Computed values

Within PBEsol+SOC, UFe4Al8 intermetallic in C2/m is found to have a DOS within ~0.4 eV of E_F of 0.926 states/eV per atom, a max. atomic spin moment m_s of 1.306 μ_B and a maximum absolute site-resolved orbital moment m_orb of 1.238 μ_B. Measurements on UFe4Al8 (I4/mmm) find an ordered moment of 1.08 μB (single crystal, for Fe, 4.2 K, single-crystal neutron diffraction).
Within HISS, the (10-10) face of Mn5Rh intermetallic in P-62m (15.1 Å film) is found to have a vacuum work function of 4.42 eV.
Within r2SCAN+SOC, a B_C center in Si11C in P3m1 (1 in 4) is found to have a substitution energy of -1.04 eV.
Within DFT (r2SCAN), the (101) surface of Mg4FeRh5 in P4/mmm (6.0 Å film) is found to have a magnetization M of 0.57 μB/atom.
Within DFT (r2SCAN), the (100) face of Ti3Ag intermetallic in P4/nmm (7.2 Å film) (remark: doubtful: the cells may differ in a second way, such as a distortion that only some of them made, so their differences needn't come from the stated change) is found to have a DOS within ~0.2 eV of E_F of 0.969 states/eV per atom.
Within DD-RSH-CAM, Se substituting for N (site 1 of 3) in BaHfWN4 in P21/m (1 in 16) (remark: doubtful) is found to have a calculated largest eigenvalue gap in the neighborhood of the Fermi level of 1.590 eV.
Within DFT (r2SCAN), trimanganese silicide(001) in Pmmn (4.2 Å film) (remark: doubtful: the cells may differ in a second way, such as a distortion that only some of them made, so their differences needn't come from the stated change) is found to have a DOS within ~0.2 eV of E_F of 0.933 states/eV per atom, a spin polarization ratio near the Fermi energy of -23.24 % and a max. atomic spin moment m_s of 3.211 μ_B.
Within PET-OMAD-S+D3(BJ) (machine-learned potential), a neutral V_Se center (site 4 of 4) in ordered Ga0.75Al0.25Se in P6_3mc (48-atom cell, from the pure elements) is found to have an E_form of 2.69 eV.
A S_O center (site 2 of 4) in IrBi3O7 (iridium bismuth oxide) in Cmcm (1 in 28) was studied in hybrid DFT (HSE06), where its substitution energy equals 1.62 eV.
A neutral Sc vacancy in ScPt5Pd2 in I4/mmm (32-atom cell, from the pure elements) was studied in hybrid DFT (HSE06) (remark: doubtful: it includes the strain energy of another functional's geometry), where its E_form equals 5.71 eV.
Within TM, Hf8C2N3(110) in C2/m (11.0 Å film) is found to have a vacuum work function of 3.22 eV.
The (110) face of VNi2Zn intermetallic in P4/mmm (5.4 Å film) was studied in DFT (r2SCAN), where its γ_surf equals 2.38 J m⁻².